First-principles data

Compound	Symmetry	Functional	Cell volume per atom [A^3/atom]	observed
Ti2PbBaO6	Pmm2	LAK	13.6	-
CdZnCs2Cl3Br3	P3m1	PET-OMAD-S (machine-learned potential)	30.7	-
SnWO5	Pmc21	r2SCAN+SOC	15.8	-
W2NbTaSe8	Pmm2	rev-vdW-DF2	21.3	-
rock salt CaS	Fm-3m	DFT-PBE	23.4	volume = 23.03 Å³/atom (diffraction)
In3PAsSb	Cm	DFT-PBEsol	29.2	-
NaCl-type InTe	-	PET-OMAD-S (machine-learned potential)	29.0	volume = 29.22 Å³/atom (diffraction)
NbTiO4	Cmmm	MACE-MPA-0 (machine-learned potential)	11.5	-
SnTl2Cl6	Fm-3m	DFT-PBE	30.1	volume = 27.53 Å³/atom (diffraction)
NiCoGeSi	P4mm	PET-OMat-S (machine-learned potential)	12.3	-
CuAu-ordered Ga2AsP	-	DFT-PBEsol	21.3	-
LiSi2N3	Cmc21	DFT-PBEsol	9.7	-